BaMg2OsH8 (P42/mmc): theory against experiment

Volume: calculated: r2SCAN 11.1 Å³/atom | expt.: 11.25 Å³/atom (diffraction)